{"formula": "CsTlHfF6", "sg": "P312, trigonal", "xc": "AM05", "remark": "doubtful: it includes the strain energy of another functional's geometry", "formation energy from the elements [eV/atom]": -3.17}
{"formula": "WNbAl10", "sg": "P312, trigonal", "xc": "SG4", "N(E) within ~0.4 eV of E_F [states/eV per atom]": 0.416}
{"formula": "Sc2NiAl", "sg": "P4/mmm, tetragonal", "case": "lattice parameters set to Sc2NiIn values", "xc": "AM05", "N(E) within ~0.2 eV of E_F [states/eV per atom]": 0.671}
{"formula": "Sc2RuNi", "sg": "Fm-3m, cubic", "xc": "r²SCAN", "formation energy from the elements [eV/atom]": -0.59}
{"formula": "B8 MgTe", "case": "sheared by +4.5% between the [1-100] and [11-20] axes", "experiment": "unstrained MgTe (F-43m): band gap 3.5 eV (quoted in the Experimental column of Table 1)", "xc": "DSH", "calculated E_g^dir [eV]": 2.891}
{"formula": "CdSbP", "sg": "C2", "case": "+0.5% uniaxial strain along [100]", "xc": "HSE", "maximum distance from Cd to its first-shell neighbors [angstrom]": 2.949, "average transverse strain [%]": -0.157}
{"formula": "Al7P2As2Sb3", "sg": "I-4m2, tetragonal", "xc": "r²SCAN", "wavenumber of the lowest-lying optical phonon at the Brillouin zone centre (negative if imaginary) [cm^-1]": 50.80, "average lattice thermal conductivity at room temperature [W m⁻¹ K⁻¹]": 30.30, "isotopically pure lattice thermal conductivity κ_pure at room temperature, averaged over x, y and z [W m⁻¹ K⁻¹]": 30.77}
{"formula": "Zn6S5Te", "sg": "Cm, monoclinic", "case": "+2% [010] uniaxial strain", "xc": "r²SCAN", "E_strain [meV per atom]": 2.315, "longitudinal stress in uniaxial tension (+) or compression (−) [GPa]": 1.754}
{"formula": "Rb2TaSI5", "sg": "I4mm", "xc": "PET-OMAD-S (machine-learned potential)", "V/N [A^3/atom]": 38.2}
{"formula": "Pd9AlIn2", "sg": "Immm, orthorhombic", "xc": "vdW-DF-cx", "N(E) within ~0.4 eV of E_F [states/eV per atom]": 0.542}
{"formula": "Ti2Mn3Fe", "sg": "R-3m", "xc": "SevenNet-0 (machine-learned potential)", "wavenumber of the lowest-lying optical phonon at the Brillouin zone centre (negative if imaginary) [cm^-1]": 117.2}
{"formula": "Mg2CdHgZnSe5", "sg": "Cm, monoclinic", "xc": "r²SCAN", "incompressibility [GPa]": 52}
{"formula": "Ag2ZnPbS4", "sg": "I-4, tetragonal", "case": "-1% isotropic strain within the (001) plane", "xc": "r2SCAN+rVV10", "remark": "doubtful: the gap is so narrow that the bands may be crossed or inverted", "calculated bandgap [eV]": 0.02}
{"formula": "TaNiCu4", "sg": "F-43m, cubic", "xc": "r2SCAN+rVV10", "N(E) within ~0.2 eV of E_F [states/eV per atom]": 0.611}
{"formula": "CaZrP2O8", "sg": "P-3m1, trigonal", "xc": "GGA-PBEsol", "incompressibility [GPa]": 86}
{"formula": "Ba6MgZnO8", "sg": "R32", "xc": "DFT-LDA", "formation energy from the elements [eV/atom]": -2.64}